Calculated properties

At the LDA level, LuKO$_{2}$ [#194] (lattice fixed to that of KYO$_{2}$) (remark: without LO-TO splitting) shows a highest-frequency Γ mode without LO–TO splitting of 486 cm⁻¹.
At the HSE06 level, Ca2Au2AsP [P3m1] (remark: doubtful; without LO-TO splitting) shows a highest-frequency Γ mode without LO–TO splitting of 229 cm⁻¹.
According to optB88-vdW, CdI2-type SiS$_{2}$ (+1.5% uniaxial deformation along [11-20]) (remark: without LO-TO splitting) has a highest-frequency Γ mode without LO–TO splitting of 544 cm⁻¹. When unstrained SiS2 (bulk chain structure of edge-sharing tetrahedra, Ibam) is measured, the highest zone-centre phonon is 630 cm⁻¹ (Raman).
According to PET-OMat-S (machine-learned potential), Co$_{2}$CaAs$_{2}$ [#164] (remark: without LO-TO splitting) has a highest-frequency Γ mode without LO–TO splitting of 275 cm⁻¹.